We ran HSE06 on KSc2F7 (Cmmm, No. 65) and found that its calculated electronic band gap is 8.35 eV.

When Mg2ZnAs2 (P3m1, No. 156) is calculated with HSE06, the calculated electronic band gap is 1.14 eV.

We ran PBEsol on Fe5Ga2Si (R-3m) and found that its calculated electronic band gap is 0.00 eV.

We ran HSE06 on Ta3SBr7 (Cm) and found that its calculated electronic band gap is 1.58 eV.

When SrAl2SiO3N2 (P212121) is calculated with r2SCANh, the calculated electronic band gap is 5.24 eV.

When Rb5CuI4 (I4/mmm, No. 139) is calculated with HSE06, the calculated electronic band gap is 2.38 eV.

When SrZn2O3 (Immm) is calculated with DD-r2SCANH with spin-orbit coupling, the calculated electronic band gap is 4.00 eV.

We ran HSE06 on Ba4SiP4 (P-43n, No. 218) and found that its calculated electronic band gap is 1.75 eV.

When NaAlP2S6 (P-31c, No. 163) (start: r²SCAN) is calculated with GW (G₀W₀@r2SCAN), the calculated electronic band gap is 4.21 eV.

We ran r2SCAN+U on LuTiO3 perovskite and found that its calculated electronic band gap is 1.27 eV.

We ran MS2 on Y2Cu2Sn (Cmmm, No. 65) and found that its calculated electronic band gap is 0.00 eV.

We ran r2SCAN on Sr6SnO8 (Fm-3m, No. 225) and found that its calculated electronic band gap is 2.91 eV.

We ran HSE06 on ZnIn2Te4 (I-4) and found that its calculated electronic band gap is 1.73 eV. Measurements on it find a band gap of 1.4 eV (roughly, a direct gap, at an unstated temperature, by optical absorption).

We ran HSE06 on Hf3TiO8 (I-42m, No. 121) and found that its calculated electronic band gap is 5.16 eV.

We ran HSE06 on Zn2SnSiN4 (Pmn21) and found that its calculated electronic band gap is 2.54 eV.

When YGaN2 (Pna21, No. 33) is calculated with HSE06, the calculated electronic band gap is 3.59 eV.

We ran HSE06 on antifluorite Li2S and found that its calculated electronic band gap is 4.33 eV.

We ran HSE06+D3 on ZnAlAsSe (R3m) and found that its calculated electronic band gap is 2.56 eV.

When BaSe3 (P-421m, No. 113) is calculated with HSE06, the calculated electronic band gap is 1.90 eV. Experimentally, it has a band gap of 1.6 eV (powder, optical absorption edge).

When HgIn2Te2 (R-3m, No. 166) is calculated with G0W0 with spin-orbit coupling, the calculated electronic band gap is 0.78 eV.

When HfOS (P213, No. 198) is calculated with r2SCAN, the calculated electronic band gap is 3.29 eV.

When GeSiO4 (I-4) is calculated with TASK, the calculated electronic band gap is 7.16 eV.

When Bi2OTe2 (P4/nmm, No. 129) is calculated with HSE06+D3, the calculated electronic band gap is 0.84 eV.

When Cs2TcF6 (P-3m1) is calculated with HSE06, the calculated electronic band gap is 4.49 eV.

We ran HSE06 on CaSnGeO5 (C2/c, No. 15) and found that its calculated electronic band gap is 4.52 eV.

When SrGe2O5 (Pbam, No. 55) is calculated with HSE06, the calculated electronic band gap is 4.17 eV.

When spinel MgCr2O4 is calculated with r2SCAN+U, the calculated electronic band gap is 3.25 eV. Experimentally, MgCr2O4 (Fd-3m) has a band gap of 2.98 eV (nanostructure).

When Cu2BeGeS4 (I-42m) is calculated with HSE06, the calculated electronic band gap is 1.65 eV.

We ran HSE06 on Cu2ZnGeSe2S2 (Pmn21, No. 31) and found that its calculated electronic band gap is 1.48 eV. In the lab, Cu2ZnGeSe2S2 (alloy, I-4) shows a band gap of 1.69 eV (film, external quantum efficiency edge).

When MnScGaS4 (Pnma, No. 62) is calculated with HSE06, the calculated electronic band gap is 2.26 eV.

When FeTi2O5 (Cmcm, No. 63) is calculated with HSE06, the calculated electronic band gap is 1.81 eV.

We ran DD-r2SCANH with spin-orbit coupling on RbBiO2 (C2/c, No. 15) and found that its calculated electronic band gap is 4.04 eV.